First-principles data

Compound	Space group	Case	Method	Remark	Result	expt.
WTe2	-	sheet	PBE0@PBE	-	calculated smallest direct gap 2.288 eV	-
Ti2N2O	Cmc21, orthorhombic	-	DFT-PBEsol	-	volume 16.3 Å³/atom	-
AuBiAsBr	R3m, rhombohedral	-	PBE+D3(BJ)	-	volume 30.7 Å³/atom	-
Pt7Sb	Fm-3m, cubic	-	DFT-PBE	-	density of states within about 0.2 eV of the Fermi level 1.133 states/eV per atom	-
ZnV2O6	C2	+2.4% biaxial strain in the (001) plane	DFT-PBE	doubtful: this method may have relaxed the cell to another structure than the given one	electron effective mass 5.42 m_e	-
In2O3	C2/m, monoclinic	-	SevenNet-0 (machine-learned potential)	-	energy relative to the Ia-3 structure 97.65 meV/atom	-
CoCl2	I-42d, tetragonal	-	MACE-MPA-0 (machine-learned potential)	not the ground state	bulk modulus 7 GPa	CoCl2 (R-3m): bulk modulus = 22.9 GPa
ordered Na0.75Li0.25S	P3m1, trigonal	under biaxial strain of -2% in the (0001) plane	DFT (LDA)	-	calculated band gap 0.98 eV	-
PtPb3Se2Te2	Pm, monoclinic	-	SevenNet-0 (machine-learned potential)	-	bulk modulus 29 GPa	-
CdZn2O3	Cm	-1.5% uniaxial strain along [100]	PBE+D3	-	calculated smallest direct gap 0.379 eV	-
GaB7N8	Imm2, orthorhombic	external pressure of 1 GPa	r2SCAN+D3(BJ)	-	volume 9.5 Å³/atom	-
ordered Si0.5Ge0.5	Pmma, orthorhombic	-	PW91	-	volume 22.1 Å³/atom	-
TmGd2Ru	Pnma, orthorhombic	-	PBE+U	-	lattice constant a 7.287 Å; lattice constant b 9.399 Å; lattice constant c 6.302 Å	-
Mg2SiO4	Pbam, orthorhombic	external pressure of 7.5 GPa	rigid-ion Morse (force field)	-	volume 9.0 Å³/atom	Mg2SiO4 (Pnma) at ambient pressure: volume = 10.34 Å³/atom (diffraction)
quartz (SiO2)	P3221, trigonal	under biaxial strain of -1% in the (0001) plane	revPBE	-	lowest optical phonon at the zone centre (negative if imaginary) 117.4 cm⁻¹	-
NaGeNO	Pca21, orthorhombic	sheared by +1.5% between the [001] and [010] axes	HSEsol	-	calculated band gap 4.41 eV	-